DFT (PBE) predicts that a neutral magnesium vacancy (site 2 of 2) in TiMg$_2$SiO$_6$ (R3, No. 146) (40-atom supercell, elemental reference states) has an E$_f$ of 8.2 eV. HSE06 hybrid DFT gives a 2D slab of 3R-WS$_2$ (1 ML) an ionization potential (IP) of 6.1 eV. As measured, WS2 (R3m) has an ionisation energy of 5.74 eV (film, 1 layer). DFT (PBEsol) gives NbAs (I4$_1$md, No. 109) a volume of 17 Å³ per atom. Experiment gives it a volume of 17.39 Å³/atom (diffraction). SCAN predicts that a neutral selenium vacancy in ordered HfS$_{1.5}$Se$_{0.5}$ (P3m1, No. 156) (24-atom supercell, elemental reference states) (remark: doubtful: it includes the strain energy of another functional's geometry) has an E$_f$ of 3.8 eV. r²SCAN+rVV10 predicts that TaTiSi$_4$ (F222, No. 22) has a DOS near E$_F$ (about ±0.2 eV) of 0.245 states/eV per atom. PBEsol+D3 gives Ga$_2$InP$_3$(11-20) surface (P3m1, No. 156) (t$_{film}$ = 5.9 Å) an EA of 4.9 eV. r2SCAN meta-GGA gives rock-salt HfN (Fm-3m, No. 225) a density of 13.93 g/cm3 and a mean Hf–neighbor distance (6 nearest neighbors) of 2.256 Å. Measurements on it find a density of 13.7 g/cm³. r²SCAN+D4 gives a 2D slab of ordered In$_{0.5}$Ga$_{0.5}$Se (Pmn2$_1$, No. 31) (2 layers thick) an EA of 4.2 eV. DFT (PBE) predicts that CoFe$_4$(10-11) surface (R-3m, No. 166) (t$_{film}$ = 6.2 Å) (remark: doubtful) has a DOS near E$_F$ (about ±0.2 eV) of 2.220 states/eV per atom. DFT (PBEsol) predicts that Ir$_2$Co(001) surface (C2/c, No. 15) (t$_{film}$ = 8.6 Å) has a DOS near E$_F$ (about ±0.2 eV) of 1.332 states/eV per atom and a spin polarization near E$_F$ of -10.93 %. DFT (PBE) gives TiSnSrBaO$_6$ (Pmmm, No. 47) a hole effective mass m$_h$* harmonically averaged over directions of 1.101 m0. DFT (PBEsol) predicts that ordered Na$_{0.5}$Li$_{0.5}$TaO$_3$ (R3, No. 146) (remark: doubtful) has a hole effective mass m$_h$* harmonically averaged over directions of 2.157 m0. DFT (PBE) gives fcc Ni(111) surface (t$_{film}$ = 16.3 Å) a DOS near E$_F$ (about ±0.2 eV) of 1.726 states/eV per atom, a spin polarization near E$_F$ of -79.69 % and a maximum site-projected spin moment of 0.732 μB. optB88-vdW gives a sheet of Hf3ZrSe8 (C2/m) (1 layer) a computed smallest valence-to-conduction band gap at the same k-point of 0.704 eV. r2SCAN meta-GGA predicts that PdNa$_2$C$_2$(11-20) surface (P-3m1, No. 164) (t$_{film}$ = 8.9 Å) has an EA of 2.9 eV. optB86b-vdW gives the (100) surface of α-cristobalite SiO2 (P41212) (5.1 Å film) (remark: doubtful: it includes the strain energy of another functional's geometry) a γ$_{surf}$ of 0.8 J/m^2. In the lab, SiO2 (amorphous) shows a mean surface energy of 0.26 J/m² (296 K, total surface energy (enthalpy), heat of solution). DFT (PBE) predicts that Li2Fe2PSb (P4mm) has a spin polarization near E$_F$ of -32.53 % and a maximum site-projected spin moment of 0.429 μB. MACE-MPA-0 (machine-learned potential) predicts that a neutral Si vacancy in Ge3Si (P-4m2) (32-atom cell, Ge-rich) has an E$_f$ of 1.9 eV. WC predicts that N substituting for O (site 4 of 4) in HfZrO4 (P21/m) (12.5% N) has a computed max. energy gap near E$_F$ of 2.381 eV and a computed ε(lowest unoccupied) − ε(highest occupied) of 0.320 eV. HSE06@PBE gives zinc-blende GaP(110) surface (t$_{film}$ = 3.9 Å) a computed smallest valence-to-conduction band gap at the same k-point of 2.816 eV. Experimentally, bulk GaP (zincblende, F-43m) has a smallest direct gap of 2.78 eV (300 K). DFT (PBEsol) gives Nb substituting for Sn (site 2 of 2) in Sn2GeSiO8 (Cmm2) (1 in 8) a total magnetic moment per cell of 0.926 μB. r2SCAN meta-GGA predicts that magnesium substituting for sodium in AlNaSi (P4/nmm, No. 129) (doped with 12.5% magnesium) has a length of lattice vector a of 4.104 Å, a cell parameter along the c axis of 7.188 Å, an average bond length at the dopant site (13 nearest neighbors) of 3.258 Å and a change in average atomic volume of -1.839 %. PBE0@PBE predicts that IrTaS$_4$ (Pmn2$_1$, No. 31) (remark: doubtful: the step to a band edge, which was taken from another method's bands, may not hold here) has a computed E$_{gap}$ of 1.7 eV. PBEsol+D3 gives the (110) surface of rock-salt MgSe (Fm-3m) (7.8 Å film) an EA of 3.8 eV. DFT-LDA predicts that N substituting for C (5-fold site) in rhombohedral Al4C3 (R-3m) (under +1.5% of biaxial strain in the (0001) plane, 1 in 12) (remark: doubtful: it includes the strain energy of another functional's geometry) has a substitution energy E$_{sub}$ of -2.1 eV. PET-MAD-S 1.6 (machine-learned potential) gives a neutral P-on-As antisite in In7P5As2 (Cm) (28-atom cell, from the pure elements) an E$_f$ of 0.0 eV. HSE03 predicts that a 2D slab of SnZrS$_2$Te$_2$ (remark: doubtful: this k-mesh is coarse for a metal) has a work function of 5.5 eV. DFT (PBE) predicts that Al$_3$GaIn$_2$P$_6$ (P31m, No. 157) has a bulk modulus B of 73 GPa. BLYP gives a neutral hydrogen interstitial in theta-Al$_2$O$_3$ (calculated in a cell of 30 atoms) a total magnetic moment per cell of 1 μB and a maximum site-projected spin moment of 0.510 μB. DFT (PBE) gives ordered Ge$_{0.5}$Si$_{0.5}$O$_2$(010) surface (Pc, No. 7) (t$_{film}$ = 21.2 Å) a computed smallest valence-to-conduction band gap at the same k-point of 2.889 eV. DFT (PBEsol) gives Cu$_3$InO$_2$(0001) surface (R-3m, No. 166) (t$_{film}$ = 13.0 Å) an ionization potential (IP) of 4.3 eV. DFT-LDA predicts that AlCo (R-3m, No. 166) (remark: doubtful) has a DOS near E$_F$ (about ±0.4 eV) of 0.412 states/eV per atom.